| formula | symmetry | method | PBEsol volume at room temperature including vibrational effects [Å3/atom] | expt. |
|---|---|---|---|---|
| PrRhTl4Pb | P4/mmm | PBEsol, at 300 K with vibrations | 25.55 | - |
| CaLaTc4Si4 | P4/mmm | PBEsol, at 300 K with vibrations | 17.57 | - |
| Tb4Sb3 | I-43d | PBEsol, at 300 K with vibrations | 27.15 | volume 27.44 Å³/atom (diffraction) |
| Lu2Ni3B6 | Cmmm | PBEsol, at 300 K with vibrations | 10.01 | volume 10.29 Å³/atom (diffraction) |
| Cu2ZnGa | Pmmn | PBEsol, at 300 K with vibrations | 12.89 | - |
| Cr4AlB4 | Immm | PBEsol, at 300 K with vibrations | 8.84 | - |
| TbNiAl | P-62m | PBEsol, at 300 K with vibrations | 17.83 | volume 18.21 Å³/atom (diffraction) |
| YTh2S | R3m | PBEsol, at 300 K with vibrations | 27.09 | - |
| LaIr2Ge2 | P4/nmm | PBEsol, at 300 K with vibrations | 18.50 | - |
| GdCo12B6 | R-3m | PBEsol, at 300 K with vibrations | 9.68 | - |
| inverse perovskite Nd3InN | - | PBEsol, at 300 K with vibrations | 24.80 | volume 24.70 Å³/atom (diffraction) |
| ThS2 (thorium disulfide) | Fm-3m | PBEsol, at 300 K with vibrations | 24.10 | ThS2 (Pnma): volume 22.25 Å³/atom (diffraction) |
| TmIr3B2 | P6/mmm | PBEsol, at 300 K with vibrations | 13.17 | - |
| CaLaAlO4 | I4mm | PBEsol, at 300 K with vibrations | 12.11 | - |
| omega-zirconium | - | PBEsol, at 300 K with vibrations | 22.35 | Zr (Im-3m): volume 23.72 Å³/atom (diffraction) |
| NaAgTe | P4/nmm | PBEsol, at 300 K with vibrations | 25.59 | - |
| LiCuAl | P-62m | PBEsol, at 300 K with vibrations | 13.83 | - |
| Zr2HgN | P63/mmc | PBEsol, at 300 K with vibrations | 17.00 | - |
| Mo2PdAl2B2 | Cmmm | PBEsol, at 300 K with vibrations | 11.93 | - |
| MoGaB | I41/amd | PBEsol, at 300 K with vibrations | 11.59 | - |
| Sr4LaRh6P6 | Im-3m | PBEsol, at 300 K with vibrations | 18.51 | - |
| DyMg5CuAg3 | R3m | PBEsol, at 300 K with vibrations | 19.42 | - |
| Sr2La2Sb3 | I213 | PBEsol, at 300 K with vibrations | 33.18 | - |
| SrGd2B2N4 | Immm | PBEsol, at 300 K with vibrations | 12.89 | - |
| La7Ge2As5 | Cmmm | PBEsol, at 300 K with vibrations | 28.36 | - |
| AlGe3Si6 | Imm2 | PBEsol, at 300 K with vibrations | 21.33 | - |
| PrPdZn4 | P-6m2 | PBEsol, at 300 K with vibrations | 17.45 | - |
| LiAg7 | Fm-3m | PBEsol, at 300 K with vibrations | 16.67 | - |
| SrErMg2 | P4/mmm | PBEsol, at 300 K with vibrations | 30.54 | - |
| ErTl | Pm-3m | PBEsol, at 300 K with vibrations | 25.75 | volume 25.64 Å³/atom (diffraction) |
| CsLiBrCl | P4/nmm | PBEsol, at 300 K with vibrations | 31.49 | - |
| MoP2 (molybdenum diphosphide) | C2/m | PBEsol, at 300 K with vibrations | 14.41 | - |